Q: What does r2SCAN+rVV10 give for the thallium uranium neptunium telluride Tl3UNp2Te6 [C2/m, No. 12]?
A: The cell volume per atom is 35.7 Å3/atom.

Task: estimate the r2SCAN meta-GGA result for SrNiSi [P213].
Answer: cell volume per atom 20.7 Å3/atom

Task: estimate the r2SCAN meta-GGA result for the rubidium lead zinc oxide Rb2PbZnO4 [I-4, No. 82].
Answer: cell volume per atom 18.4 Å3/atom

Q: What does r2SCAN meta-GGA give for the manganese nitride Mn6N [C2/m, No. 12]?
A: The cell volume per atom is 13.2 Å3/atom.

Task: estimate the r2SCAN+rVV10 result for C12H8Br2N4Ni [Fdd2, No. 43].
Answer: cell volume per atom 12.2 Å3/atom

Q: What does r2SCAN meta-GGA give for intermetallic BaAu5Ga2 [Pnma, No. 62]?
A: The cell volume per atom is 20.7 Å3/atom.

Task: estimate the r2SCAN+rVV10 result for C12H16ClN [P21, No. 4].
Answer: cell volume per atom 9.9 Å3/atom

Q: What does r2SCAN+U+rVV10 give for the francium manganese iodide Fr2MnI5 [I4mm, No. 107]?
A: The cell volume per atom is 47.5 Å3/atom.

Task: estimate the r2SCAN meta-GGA result for V12MoRu3 [P4/mmm].
Answer: cell volume per atom 13.3 Å3/atom

Task: estimate the r2SCAN+rVV10 result for NaTl2PS4 [I-42m, No. 121].
Answer: cell volume per atom 24.7 Å3/atom

Q: What does r2SCAN+rVV10 give for Sn2ClF3 [P21/m]?
A: The cell volume per atom is 20.1 Å3/atom.
When Sn2ClF3 (P212121) is measured, the volume is 20.39 Å³/atom (diffraction).

Task: estimate the r2SCAN+rVV10 result for CsInAl2Cl8 [R-3].
Answer: cell volume per atom 30.0 Å3/atom

Q: What does r2SCAN meta-GGA give for intermetallic Ag4ZnSn [P4/mmm, No. 123]?
A: The cell volume per atom is 18.1 Å3/atom.

Task: estimate the r2SCAN+rVV10 result for C32H26N2O4 [P-1].
Answer: cell volume per atom 8.5 Å3/atom
When it is measured, the volume is 8.84 Å³/atom (150 K, diffraction).

Task: estimate the r2SCAN+U result for PbCuIrO5 [C2/m].
Answer: cell volume per atom 11.9 Å3/atom

Task: estimate the r2SCAN+U result for Fr2VOF4·H2O [C2/c, No. 15].
Answer: cell volume per atom 16.6 Å3/atom

Task: estimate the r2SCAN meta-GGA result for YPt2In2 [P4/nmm].
Answer: cell volume per atom 21.4 Å3/atom

Task: estimate the r2SCAN+U+rVV10 result for cobaltous hydroxide [C2/m, No. 12].
Answer: cell volume per atom 8.1 Å3/atom

Q: What does r2SCAN meta-GGA give for the lithium calcium cerium fluoride Li2CaCeF8 [I-4, No. 82]?
A: The cell volume per atom is 12.3 Å3/atom.

Q: What does r2SCAN+U give for SrCuCo2F8 [Cmmm]?
A: The cell volume per atom is 13.4 Å3/atom.

Task: estimate the r2SCAN meta-GGA result for the sodium silver technetium fluoride NaAgTcF6 [P-31c, No. 163].
Answer: cell volume per atom 14.8 Å3/atom

Task: estimate the r2SCAN meta-GGA result for the lithium thallium zirconium fluoride LiTlZrF6 [P-31c, No. 163].
Answer: cell volume per atom 17.0 Å3/atom

Task: estimate the r2SCAN meta-GGA result for intermetallic VRu2Ir6 [C2/m, No. 12].
Answer: cell volume per atom 13.9 Å3/atom

Task: estimate the r2SCAN meta-GGA result for intermetallic LaZnAl [Imma, No. 74].
Answer: cell volume per atom 21.6 Å3/atom

Q: What does r2SCAN meta-GGA give for the hafnium zirconium selenide Hf2ZrSe [Cmcm, No. 63]?
A: The cell volume per atom is 20.2 Å3/atom.

Q: What does r2SCAN meta-GGA give for intermetallic YNb2Mn9 [C2/m, No. 12]?
A: The cell volume per atom is 15.7 Å3/atom.

Q: What does r2SCAN meta-GGA give for Sr3ZnSb2O9 [P-3m1, No. 164]?
A: The cell volume per atom is 12.8 Å3/atom.

Task: estimate the r2SCAN+rVV10 result for FrTlI2 [R-3m].
Answer: cell volume per atom 50.1 Å3/atom

Q: What does r2SCAN meta-GGA give for the calcium plutonium nitride Ca3PuN4 [P2/c, No. 13]?
A: The cell volume per atom is 14.6 Å3/atom.

Q: What does r2SCAN+rVV10 give for the lanthanum bismuth telluride La4Bi3Te [I4/mmm, No. 139]?
A: The cell volume per atom is 35.7 Å3/atom.

Task: estimate the r2SCAN+rVV10 result for N2S4O2 [P-1, No. 2].
Answer: cell volume per atom 18.1 Å3/atom

Q: What does r2SCAN+U give for the strontium nickel iron oxide Sr3NiFe2O9 [P-3m1, No. 164]?
A: The cell volume per atom is 11.2 Å3/atom.